Computed values

As measured, TaAl3 (I4/mmm) has a volume of 15.75 Å³/atom (293 K, diffraction). With PET-OMAD-S (machine-learned potential), we obtain for D022 tantalum trialuminide a V/N of 15.6 Å3/atom. With HSE, we obtain for trigonal LaHfNi2Ge2 (P-3m1, #164) a V/N of 18.2 Å3/atom. With PET-MAD-S 1.6 (machine-learned potential), we obtain for trigonal AlGeP (P3m1, #156) a V/N of 21.4 Å3/atom. With GGA-PBEsol, we obtain for tetragonal YNi2Ge2 (I4/mmm, #139) a V/N of 15.6 Å3/atom. With HSEsol, we obtain for hexagonal ZrPtZn (P-62m, #189) a V/N of 16.9 Å3/atom. Calculations on hexagonal PdCu2Sn2 (P-6m2, #187) with MS0 yield a V/N of 17.5 Å3/atom. Calculations on tetragonal NbZn2Ag (P4/mmm, #123) with PET-OMAD-S (machine-learned potential) yield a V/N of 15.3 Å3/atom. Calculations on hexagonal NbRuPd (P6_3/mmc, #194) with HISS+SOC yield a V/N of 15.1 Å3/atom. In experiments on HfSi2 (Cmcm) at ambient pressure, the volume is 16.23 Å³/atom (diffraction). Calculations on C49 hafnium disilicide (at 8 GPa) with r2SCAN+SOC yield a V/N of 15.3 Å3/atom. With GGA-PBEsol, we obtain for monoclinic MnIr3 (P2/m, #10) a V/N of 13.5 Å3/atom. As measured, unstrained KNbO3 (P4mm) has a volume of 12.98 Å³/atom (diffraction). Calculations on KNbO3 (P4mm) (+2% uniaxial strain along [001]) with SevenNet-l3i5 (machine-learned potential) yield a V/N of 13.8 Å3/atom. Calculations on trigonal SrIrRhSe6 (P312, #149) with GGA-PBEsol yield a V/N of 23.0 Å3/atom.